{"compound": "γ-P3N5", "space_group": "Imm2, #44", "system": "at 8 GPa", "method": "PBEsol", "volume [A^3/atom]": 9, "measured": "P3N5 (Imm2) at ambient pressure: volume = 9.25 Å³/atom (diffraction)"}
{"compound": "FrCs3Cl4", "space_group": "Cmmm", "method": "PBEsol", "volume [A^3/atom]": 42}
{"compound": "Mo1 Nb3 S8", "space_group": "R3m, #160", "system": "-1.5% biaxial strain in the (0001) plane", "method": "SOGGA11", "N(E) within ~0.4 eV of E_F [states/eV per atom]": 0.620}
{"compound": "Hf1 Ni1", "space_group": "Cmcm, #63", "system": "on the lattice of HfPd", "method": "PBEsol", "theoretical energy gap [eV]": 0.0}